{"formula": "Sc3Ni6Zn2In", "sg": "Immm", "xc": "GGA-PBEsol", "shear sound speed (polycrystalline) [km s⁻¹]": 2.540, "θD from the mean sound velocity [K]": 354.9}
{"formula": "SiC", "sg": "P-6m2", "case": "at 3 GPa", "xc": "rev-vdW-DF2", "mean atomic volume [Å³/atom]": 12.8, "experiment": "SiC (R3m) at ambient pressure: volume = 10.33 Å³/atom (diffraction)"}
{"formula": "matlockite-type BaFI", "xc": "GGA-PBEsol", "remark": "without LO-TO splitting", "ω_max(Γ) [cm^-1]": 245}
{"formula": "CaInAl", "sg": "No. 189", "xc": "PET-OMat-S (machine-learned potential)", "mean atomic volume [Å³/atom]": 25.3}
{"formula": "K2HfCl2I4", "sg": "C2/m", "case": "+1.2% uniaxial strain along [001]", "xc": "GW (G0W0 from r2SCAN)", "calculated direct band gap [eV]": 4.372}
{"formula": "SC16 GaAs", "sg": "No. 205", "case": "+1% uniaxial strain along [001]", "xc": "Tersoff (force field)", "remark": "without LO-TO splitting", "ω_max(Γ) [cm^-1]": 389, "experiment": "unstrained GaAs (F-43m): highest zone-centre phonon = 268.2 cm⁻¹ (far-infrared ellipsometry)"}
{"formula": "Sc₂AsTe", "sg": "No. 194", "case": "-3% biaxial strain in the (0001) plane, other dimensions held", "xc": "PET-OMat-S (machine-learned potential)", "wavenumber of the lowest-lying optical phonon at the Brillouin zone centre (negative if imaginary) [cm^-1]": 84.72}
{"formula": "K₂PtS₂", "sg": "No. 36", "case": "at 2 GPa", "xc": "SCAN", "calculated direct band gap [eV]": 2.112}
{"formula": "CaRh₃SnGe", "sg": "No. 187", "xc": "r2SCAN meta-GGA", "mean atomic volume [Å³/atom]": 18.5}
{"formula": "VAl", "sg": "No. 65", "xc": "GGA-PBEsol", "mean density of states in a window of roughly ±0.2 eV centred on EF [states/eV per atom]": 0.606, "mean Fermi speed [10⁵ m/s]": 3.645, "directionally averaged bare plasma frequency [eV]": 4.681, "bulk resistivity × MFP, directional mean [10⁻¹⁶ Ω m²]": 10.96}
{"formula": "InGa₃As₂Sb₂", "sg": "No. 160", "xc": "HISS", "mean atomic volume [Å³/atom]": 26.7}
{"formula": "VPd₂Zn", "sg": "No. 123", "case": "on the lattice of VPd2Au", "xc": "BLYP", "mean density of states in a window of roughly ±0.2 eV centred on EF [states/eV per atom]": 0.747, "mean Fermi speed [10⁵ m/s]": 3.614}
{"formula": "Mg₃HfPd₄", "sg": "No. 123", "xc": "mBEEF", "mean density of states in a window of roughly ±0.2 eV centred on EF [states/eV per atom]": 0.436}
{"formula": "trigonal BaSi₂", "sg": "No. 164", "case": "at 1 GPa", "xc": "r2SCAN+D3(BJ)", "mean density of states in a window of roughly ±0.2 eV centred on EF [states/eV per atom]": 0.313, "mean Fermi speed [10⁵ m/s]": 5.853}
{"formula": "Li₂GaAlO₄", "sg": "No. 82", "xc": "GGA-PBEsol", "calculated electronic band gap [eV]": 4.10}
{"formula": "B₅As₂Sb₃", "sg": "No. 44", "xc": "GGA-PBEsol", "average electron effective mass [m_0]": 0.30}